Formula	Symmetry	System	Theory	Remark	Result	measured
InS	R3m	-	LAK	-	calculated VBM–CBM gap 1.50 eV	InS (orthorhombic, Pnnm): band gap 2.11 eV (single crystal, 10 K, optical absorption)
TiMoS4	P-6m2	-	rev-vdW-DF2	doubtful	near-Fermi-level density of states (DOS, window half-width ≈ 0.4 eV) 0.221 states/eV per atom	-
PtSTe	P-3m1	-	PBE+D3(BJ)	-	near-Fermi-level density of states (DOS, window half-width ≈ 0.4 eV) 0.398 states/eV per atom	-
SrBiS2F	-	neutral S monovacancy (5-fold site) in a sheet, 20-atom cell	r²SCAN	doubtful	calculated widest gap in the density of states around EF 0.419 eV	-
AgF2	P21/c	two-dimensional (2D) nanosheet, 2 layers	PBE+D3(BJ)	-	average distance from each atom to its closest neighbor 2.092 Å; thickness d from the bottommost to the topmost atom 5.185 Å; average interlayer distance d 3.458 Å	-
Cu3Au-type Au3Li	-	(111) facet, 6.9 Å film	GGA-PBEsol	-	calculated VBM–CBM gap 0.00 eV	-
Nb2CN	C2/m	-	PET-OMat-S (machine-learned potential)	-	atomic volume 11.3 Å³/atom	-
Ga2AlP2Sb	P3m1	-	PET-MAD-S 1.6+D3(BJ) (machine-learned potential)	-	enthalpy of formation -0.35 eV atom⁻¹	-
V3S4	P63/m	(0001) facet, 6.4 Å film	GGA-PBEsol	-	work function φ 4.76 eV	-
Nb2WMo2	I4/mmm	(101) facet, 9.4 Å film	MACE-MPA-0 (machine-learned potential)	-	surface energy γ 2.94 J m⁻²	-
ordered WS0.25Se1.75	P3m1	neutral Se monovacancy (site 2 of 7), 36-atom cell	PBE+D3(BJ)	-	mean radial displacement of the defect's first coordination shell (positive outward) -0.055 Å; largest atomic shift in the host crystal 0.061 Å	-
ordered Mo0.5W0.5Se2	P-3m1	Sb on the Se site (site 2 of 4), 1 in 24	PBE+D3(BJ)	doubtful	total magnetization of the cell 0.125 μB; largest atomic spin magnetic moment 0.018 μB	-
Si4O7N	P1	middle pair	PBE+D3	-	total magnetization of the cell 2 μB; largest atomic spin magnetic moment 0.551 μB	-
SrZrBi2	R-3m	(11-20) facet, 6.5 Å film	GGA-PBEsol	-	work function φ 3.61 eV	-
Cu2O	Pn-3m	(111) facet, 7.3 Å film	HSE	-	VBM depth below vacuum 5.73 eV	ionisation energy 5.54 eV (cuprite, simple cubic, (111) face, 300 K, photoemission with 6 eV laser light)
orthorhombic SiS2	Ibam	-	PBE+D3(BJ)	-	atomic volume 23.6 Å³/atom	volume 24.65 Å³/atom (diffraction)
LaSH	P4/nmm	(100) surface, 8.1 Å film	r2SCAN+SOC	-	CBM depth below vacuum 2.68 eV	-
AuGa	Pnma	(010) facet, 3.7 Å film	PET-OMat-S (machine-learned potential)	-	surface energy γ 0.66 J m⁻²	-
GaBi	-	(110) film, about 11 Å thick, with P for the outermost Bi	GGA-PBEsol	doubtful	near-Fermi-level density of states (DOS, window half-width ≈ 0.2 eV) 0.144 states/eV per atom	-
MgHg2Zn3S6	Cm	Cu on the Zn site (site 3 of 3), 1 in 6	MACE-MPA-0 (machine-learned potential)	-	substitution energy 1.45 eV	-
Zr3S2Se4	P-3m1	neutral Se-on-S antisite defect, 36-atom cell, from the pure elements	PBE+D3(BJ)	-	energy of formation 0.52 eV	-
WMoS2Te2	Cm	-	LDA	-	calculated widest gap in the density of states around EF 0.664 eV; calculated electronic gap between occupied and empty levels 0.664 eV	-
Au2In3Sn	R3m	neutral In vacancy (site 3 of 3), 24-atom cell	GGA-PBEsol	doubtful	near-Fermi-level density of states (DOS, window half-width ≈ 0.4 eV) 0.355 states/eV per atom	-
rhombohedral LaAlO3	R-3c	(11-20) surface, 10.7 Å film	GGA-PBEsol	-	VBM depth below vacuum 6.30 eV	-